Q: What does PET-OMat-S (machine-learned potential) give for rutile tin(IV) oxide (-2% uniaxial strain along [001])?
A: The V/N is 12.6 A^3/atom.
Experimentally, unstrained SnO2 (P42/mnm) has a volume of 11.91 Å³/atom (diffraction).

Q: What does PBEsol give for trigonal SbBN₂ [P3m1, trigonal] (at 4 GPa)?
A: The electronic density of states near the Fermi level (within about 0.2 eV) is 0.217 states/eV per atom and the average vF is 4.961 10⁵ m/s.

Task: estimate the PBEsol result for Mn3GaN [Pm-3m] (spins ferromagnetic).
Answer: electronic density of states near the Fermi level (within about 0.4 eV) 0.801 states/eV per atom, DOS spin polarization near EF -16.47 % and largest atomic spin magnetic moment 0.983 μ_B
In the lab, Mn3GaN (cubic, Pm-3m) shows an ordered moment of 2.34 μB (for Mn, 4.2 K).

Task: estimate the PBEsol result for tetragonal ordered BaHf₀.₅Zr₀.₅O₃ [P4/mmm, tetragonal] (+1.5% uniaxial strain along [001]).
Answer: lowest Γ-point phonon frequency excluding acoustic modes (imaginary reported as negative) 83.31 cm^-1 and average high-frequency dielectric constant 4.836

Q: What does PBEsol give for Sr2TiTaO6 [P4/mmm]?
A: The electronic density of states near the Fermi level (within about 0.2 eV) is 0.214 states/eV per atom.

Task: estimate the PET-OMAD-S (machine-learned potential) result for trigonal ordered In₀.₅Ga₀.₅N [P3m1, trigonal] (-1% uniaxial strain along [0001]).
Answer: V/N 13.4 A^3/atom

Q: What does PBE give for monoclinic lanthanum bismuth lutetium oxide LaBiLu₂O₆ [Pm, monoclinic]?
A: The avg. NN distance at the Bi site (7 neighbors) is 2.480 Å.

Task: estimate the PBEsol result for orthorhombic iron nickel boride Fe₃NiB₄ [Imm2, orthorhombic] (-1% uniaxial strain along [001]).
Answer: lattice parameter along the a axis 2.921 Å, unit-cell edge length b 2.921 Å, lattice constant c 14.52 Å, D_calc 7.226 g/cm3, mean nearest-neighbour (NN) spacing 1.938 Å and shortest Ni–neighbor distance in the first coordination shell 2.073 Å